tetragonal AuMg (P4/nmm) / DFT (LDA) / D(E) averaged from about 0.2 eV below to about 0.2 eV above E_F 0.336 states/eV per atom / average electron speed at the Fermi level 9.576 10⁵ m/s
Zr2HfC3 (I4/mmm), on the lattice of Zr2TaC3 / DFT-PBEsol / D(E) averaged from about 0.2 eV below to about 0.2 eV above E_F 0.140 states/eV per atom
LaAuGe (P63mc) / DFT-PBE (remark: doubtful) / D(E) averaged from about 0.2 eV below to about 0.2 eV above E_F 0.178 states/eV per atom
tetragonal In2BAsSb2 (I-4m2) / DFT (LDA) / D(E) averaged from about 0.2 eV below to about 0.2 eV above E_F 0.088 states/eV per atom
fluorite-type Al2Pt / PBE+rVV10L / D(E) averaged from about 0.2 eV below to about 0.2 eV above E_F 0.396 states/eV per atom / average electron speed at the Fermi level 9.876 10⁵ m/s / intraband plasma frequency ω_p (isotropic average) 7.941 eV / direction-averaged ρλ 8.236 10⁻¹⁶ Ω m²
cubic RhV3 (Pm-3n) / DFT-PBEsol / D(E) averaged from about 0.2 eV below to about 0.2 eV above E_F 0.815 states/eV per atom / Voigt–Reuss–Hill shear modulus 113.6 GPa / E_Hill 294.0 GPa / c11 438.4 GPa / c12 136.7 GPa / c44 93.88 GPa
alpha-Ta / DFT-r2SCAN / D(E) averaged from about 0.2 eV below to about 0.2 eV above E_F 1.249 states/eV per atom / average electron speed at the Fermi level 6.210 10⁵ m/s / Voigt–Reuss–Hill shear modulus 67.47 GPa / E_Hill 182.2 GPa / c11 274.1 GPa / c12 166.9 GPa; vs expt.: shear modulus = 66.4 GPa, Young's modulus = 186.2 GPa (bcc), C11 = 260.23 GPa (cubic, single crystal, 298 K), C12 = 161 GPa (bcc, single crystal, 298 K)
L10 AgPd (P4/mmm) / DFT-PBEsol / D(E) averaged from about 0.2 eV below to about 0.2 eV above E_F 0.436 states/eV per atom / average electron speed at the Fermi level 7.113 10⁵ m/s / Voigt–Reuss–Hill shear modulus 50.65 GPa / E_Hill 137.3 GPa / c11 240.2 GPa / c12 95.56 GPa
Heusler TiRu2Al (Fm-3m) / DFT (LDA) / D(E) averaged from about 0.2 eV below to about 0.2 eV above E_F 0.876 states/eV per atom / average electron speed at the Fermi level 3.449 10⁵ m/s
trigonal Ta2ZrC3 (P-3m1) / DFT (LDA) / D(E) averaged from about 0.2 eV below to about 0.2 eV above E_F 0.292 states/eV per atom
Ge2SiC (P-4m2), -2% uniaxial strain along [001] / DFT-r2SCAN / D(E) averaged from about 0.2 eV below to about 0.2 eV above E_F 0.038 states/eV per atom / energy difference ΔE with respect to the unstrained lattice 3.858 meV per atom / axial stress under uniaxial loading (tensile positive) -3.651 GPa
tetragonal NbTi2CN2 (I4/mmm) / DFT-r2SCAN / D(E) averaged from about 0.2 eV below to about 0.2 eV above E_F 0.342 states/eV per atom / Voigt–Reuss–Hill shear modulus 204.5 GPa / E_Hill 499.3 GPa / c11 560.8 GPa / c12 212.9 GPa / c13 121.5 GPa
tetragonal MoCoSi4 (P4/mmm) / DFT-PBEsol / D(E) averaged from about 0.2 eV below to about 0.2 eV above E_F 0.229 states/eV per atom / Voigt–Reuss–Hill shear modulus 132.4 GPa / E_Hill 327.3 GPa / c11 340.0 GPa / c12 140.0 GPa / c13 103.1 GPa
trigonal Al3Pt2 (P-3m1), -0.5% uniaxial strain along [0001] / DFT-r2SCAN / D(E) averaged from about 0.2 eV below to about 0.2 eV above E_F 0.165 states/eV per atom / intraband plasma frequency ω_p (isotropic average) 5.544 eV / free-carrier plasma energy in the ab plane 6.058 eV / intraband plasma frequency ω_p (E ∥ c) 4.338 eV / direction-averaged ρλ 17.22 10⁻¹⁶ Ω m² / in-plane ρ_0 × λ (⊥ c) 14.41 10⁻¹⁶ Ω m²
purple plague (Al2Au) (Fm-3m) / DFT-r2SCAN / D(E) averaged from about 0.2 eV below to about 0.2 eV above E_F 0.293 states/eV per atom / average electron speed at the Fermi level 11.23 10⁵ m/s / intraband plasma frequency ω_p (isotropic average) 7.731 eV / direction-averaged ρλ 10.17 10⁻¹⁶ Ω m²
face-centered cubic Ag, -2% biaxial strain in the (001) plane / DFT-r2SCAN / D(E) averaged from about 0.2 eV below to about 0.2 eV above E_F 0.255 states/eV per atom / average electron speed at the Fermi level 14.75 10⁵ m/s / intraband plasma frequency ω_p (isotropic average) 9.404 eV / free-carrier plasma energy in the ab plane 9.399 eV / intraband plasma frequency ω_p (E ∥ c) 9.415 eV / direction-averaged ρλ 8.425 10⁻¹⁶ Ω m²; vs expt.: unstrained Ag (Fm-3m): plasma energy = 9.2 eV (Drude plasma energy), plasma energy = 9.2 eV (optical constants), plasma energy = 9.01 eV (Drude fit by eye to infrared optical constants)